r2SCAN predicts that Lu2CdS4 thiospinel (+1.6% biaxial strain in the (001) plane) has a strain energy E_s of 2.756 meV per atom and a mean in-plane stress σ_∥ (positive = tensile) of 1.219 GPa. PBE gives rock-salt HfC (space group Fm-3m) a near-Fermi-level density of states (DOS, window half-width ≈ 0.2 eV) of 0.141 states/eV per atom, a G_VRH of 184.1 GPa, a modulus of elasticity (Hill average) of 440.2 GPa, a C11 of 516.0 GPa, a C12 of 103.6 GPa and a C44 of 170.7 GPa. In the lab, it shows a shear modulus of 179 GPa (ceramic, 298 K, self-bonded sintered compact), a Young's modulus of 424.4 GPa (NaCl type, 298 K, sample density 11.94 g/cm3, not fully dense), a C11 of 500 GPa, a C12 of 114 GPa (B1 NaCl, 298 K) and a C44 of 180 GPa. HSE06@PBE predicts that Mo4S7Se (space group Pm) (-4.5% biaxial strain in the (001) plane, other dimensions held) has a theoretical band gap of 1.2 eV. r2SCAN gives YGa2BN4 (space group P3m1) a formation energy of -0.5 eV/atom. SevenNet-l3i5 (machine-learned potential) predicts that Ta2MoOs (space group Fm-3m) (-1.5% biaxial strain in the (001) plane) has a volume per atom of 16 Å^3/atom. rVV10 predicts that alpha-GeSe (space group Pnma) has a formation energy of -0.3 eV/atom. In experiments on it, the formation enthalpy is -50.3 kJ/mol (298.15 K, fluorine combustion calorimetry). GFN1-xTB (tight binding) gives WMoS2Se2 (space group Pm) a volume per atom of 18 Å^3/atom. HSE06@PBE gives a sheet of GeBiGaSe4 a theoretical smallest direct gap of 1.050 eV. LDA gives MgZn3O4 (space group P3m1) a reciprocal of the direction-averaged inverse hole effective mass of 0.752 m_e. MACE-MPA-0+D3(BJ) (machine-learned potential) gives InAlO3 (space group R32) a G_VRH of 89.66 GPa, a modulus of elasticity (Hill average) of 233.1 GPa, a C11 of 345.8 GPa, a C12 of 163.9 GPa, a C13 of 116.6 GPa and a C33 of 283.3 GPa. optB88-vdW predicts that SnGe2Te3 (space group P1) (P1 order with 56% unlike pairs) has a relative energy E_rel (reference: Cm ordering) of -0.247 meV per atom. revPBE gives NaCrO2 (space group C2/m) a net magnetic moment μ of 0.0 Bohr magnetons per atom. PET-OMat-S+D3(BJ) (machine-learned potential) gives Cu2CdSnO4 (space group P-3m1) (at 3 GPa) a volume per atom of 12 Å^3/atom. PBE predicts that AlN (space group F-43m) has a volume per atom of 11 Å^3/atom. As measured, AlN (P63mc) has a volume of 10.43 Å³/atom (diffraction). PBEsol gives BaSrTi2O6 (space group P4/mmm) a theoretical smallest direct gap of 1.789 eV. Experiment gives BaSrTi2O6 (alloy, Pm-3m) a smallest direct gap of 3.96 eV (film, optical transmittance). PW91 gives CdHg5S6 (space group C2) a reciprocal of the direction-averaged inverse hole effective mass of 1.617 m_e. LDA predicts that SnSiO4 (space group C2) (+3% biaxial strain in the (010) plane) (remark: doubtful) has a reciprocal of the direction-averaged inverse hole effective mass of 5.834 m_e. r2SCAN+D3(BJ) predicts that Ga4SeS3 (space group P3m1) (+1.5% biaxial strain in the (0001) plane, other dimensions held) has a theoretical band gap of 1.6 eV. GFN1-xTB (tight binding) gives a freestanding sheet of ZrPtS2Se2 (remark: doubtful) an electron effective mass m* of 0.73 m_e. WC gives Ga2Al2SbAs3 (space group Fmm2) (+5.4% shear strain between [001] and [010]) an electron effective mass m* of 0.13 m_e. rVV10 predicts that AuVO2 (space group R-3m) has a net magnetic moment μ of 0.3 Bohr magnetons per atom. r2SCAN gives Mg2ZnO3 (space group P-3m1) (-0.5% uniaxial strain along [0001]) a lowest Γ-point phonon frequency excluding acoustic modes (imaginary reported as negative) of 144.4 cm^-1, an average high-frequency dielectric constant of 3.453, an isotropically averaged refractive index n(λ → ∞) of 1.858 and a Δn (n_e − n_o) of -0.022. Tersoff (force field) gives SC16 GaAs (at 4 GPa) (remark: doubtful: the result may have an error that comes from the set-up or the analysis; without LO-TO splitting) a maximum zone-center phonon frequency (no LO-TO splitting) of 408 cm^-1. In experiments on GaAs (F-43m) at ambient pressure, the highest zone-centre phonon is 269.1 cm⁻¹ (polycrystal, 295 K, micro-Raman). PET-OMat-S (machine-learned potential) predicts that Ru2NiCu (space group R-3m) (remark: without LO-TO splitting) has a maximum zone-center phonon frequency (no LO-TO splitting) of 255 cm^-1. SCAN gives Cr2MnP3 (space group P-3m1) (remark: doubtful) a near-Fermi-level density of states (DOS, window half-width ≈ 0.4 eV) of 0.529 states/eV per atom, a DOS spin polarization near E_F of -0.48 % and a max. atomic spin moment m_s of 2.160 Bohr magnetons. PBEsol gives YSc2In3N6 (space group C2/m) (+0.5% biaxial strain in the (010) plane) a volume per atom of 12 Å^3/atom. r2SCAN+rVV10 predicts that MnP-type NiSi (space group Pnma) has a near-Fermi-level density of states (DOS, window half-width ≈ 0.2 eV) of 0.245 states/eV per atom. PET-OMat-S (machine-learned potential) gives VMoH (space group Cm) (remark: without LO-TO splitting) a maximum zone-center phonon frequency (no LO-TO splitting) of 1439 cm^-1. LDA gives SnGeSe2 (space group Pmc21) a volume per atom of 23 Å^3/atom. PBE predicts that TeMoO6 (space group P4/mbm) (at 20 GPa) has an electron effective mass m* of 0.16 m_e. PBE+D3(BJ) predicts that Sn2S3Se (space group P3m1) (+1.5% shear strain between [11-20] and [1-100]) has a theoretical smallest direct gap of 1.048 eV. optB88-vdW gives YAlN2 (space group P3m1) a theoretical smallest direct gap of 2.613 eV.